Computed values

At the PBEsol+U level, CaZrO3 in R-3 shows a mean atomic volume of 13.5 A^3/atom. Experimentally, CaZrO3 (Pm-3m) has a volume of 12.99 Å³/atom (diffraction).
According to PBEsol, Cd3HgZn2Te6 in Cm ((100) biaxial strain, ε = +3%) has a mean atomic volume of 32.6 A^3/atom.
According to HSE12s, CrAlF6 in R-3 has a mean atomic volume of 11.7 A^3/atom.
According to HSE06, D022 NbPd3 has a mean atomic volume of 15.1 A^3/atom. Measurements on it find a volume of 14.90 Å³/atom (diffraction).
At the r2SCAN+D3(BJ)-ATM level, InAl3PAs3 in Pmm2 (uniaxially strained by -3% along [010]) shows a mean atomic volume of 22.9 A^3/atom.
According to PBEsol, C40 TaSi2 has a mean atomic volume of 14.3 A^3/atom. As measured, it has a volume of 14.47 Å³/atom (diffraction).
According to rSCAN, BaCuZnAs2 in I-4m2 has a mean atomic volume of 21.8 A^3/atom.
At the HSE06 level, V2Pd in P4/nmm shows a mean atomic volume of 13.7 A^3/atom.
According to PBEsol, Cd3SSe2 in P31m has a mean atomic volume of 26.9 A^3/atom.
According to PBEsol, CaInCrF6 in P312 has a mean atomic volume of 17.2 A^3/atom.
At the SCAN+rVV10 level, Zr3S2Se4 in P-3m1 (+1% biaxial strain in the (0001) plane) shows a mean atomic volume of 25.2 A^3/atom.
At the optB88-vdW level, HfTaSe2Te2 in P-3m1 shows a mean atomic volume of 26.5 A^3/atom.
At the PET-OMAD-S (machine-learned potential) level, Be4IrIn in F-43m shows a mean atomic volume of 10.6 A^3/atom.
According to r2SCAN+rVV10, FeF4 in Cmmm (remark: not the ground state) has a mean atomic volume of 12.1 A^3/atom.
According to OFR2, WIrTiAl in F-43m has a mean atomic volume of 14.9 A^3/atom.
At the HISS level, ordered ZrIn0.5Al0.5 in P4/mmm ((100) biaxial strain, ε = -0.5%) shows a mean atomic volume of 20.3 A^3/atom.
At the PBEsol level, paratellurite (TeO2) ((110) biaxial strain, ε = -2%) shows a mean atomic volume of 14.0 A^3/atom. In experiments on unstrained TeO2 (P41212), the volume is 14.66 Å³/atom (diffraction).
According to revTPSS, wurtzite ZnTe in P63mc has a mean atomic volume of 27.7 A^3/atom. Experiment gives ZnTe (P63mc) a volume of 27.59 Å³/atom (diffraction).
According to PBEsol, Ti2FeH2 in I4/mmm has a mean atomic volume of 9.2 A^3/atom.
At the PET-MAD-S 1.6 (machine-learned potential) level, CaPd2As4 in I4/mmm shows a mean atomic volume of 22.6 A^3/atom.
According to PET-OMat-S (machine-learned potential), In3Al2N4As in R3m ((10-10) biaxial strain, ε = -1%) has a mean atomic volume of 15.9 A^3/atom.
At the WC level, GaNbO4 in I-4 shows a mean atomic volume of 24.0 A^3/atom. As measured, GaNbO4 (C2) has a volume of 12.59 Å³/atom (diffraction).
At the optB88-vdW level, ZrGaAl2 in I4/mmm shows a mean atomic volume of 17.9 A^3/atom.
According to PBEsol, LaSc2NC2 in P-3m1 has a mean atomic volume of 14.0 A^3/atom.
According to PET-OMat-S (machine-learned potential), CaMnCr4Se8 in F-43m (uniaxially strained by -1% along [111]) has a mean atomic volume of 23.1 A^3/atom.
At the MACE-MPA-0 (machine-learned potential) level, Ti3WPt2 in P4/mmm shows a mean atomic volume of 16.0 A^3/atom.
According to PET-OMat-S (machine-learned potential), InGaPSb in Pmm2 ((100) biaxial strain, ε = +3%) has a mean atomic volume of 29.2 A^3/atom.
At the r2SCAN level, ordered In0.5Al0.5Te in C2/m shows a mean atomic volume of 38.8 A^3/atom.
At the r2SCAN level, Zr4CuZn in P4/mmm shows a mean atomic volume of 19.8 A^3/atom.
According to r2SCAN, In2AlGaSe4 in I-42m has a mean atomic volume of 25.7 A^3/atom.
At the HSE06+D3(BJ) level, beta-As2Te3 in R-3m (-3% uniaxial strain along [0001]) shows a mean atomic volume of 25.6 A^3/atom. Experiment gives unstrained As2Te3 (C2/m) a volume of 28.35 Å³/atom (300 K, diffraction).
According to MS-B86bl, SbAsO4 in I41md has a mean atomic volume of 12.7 A^3/atom. As measured, SbAsO4 (P21/m) has a volume of 14.65 Å³/atom (diffraction).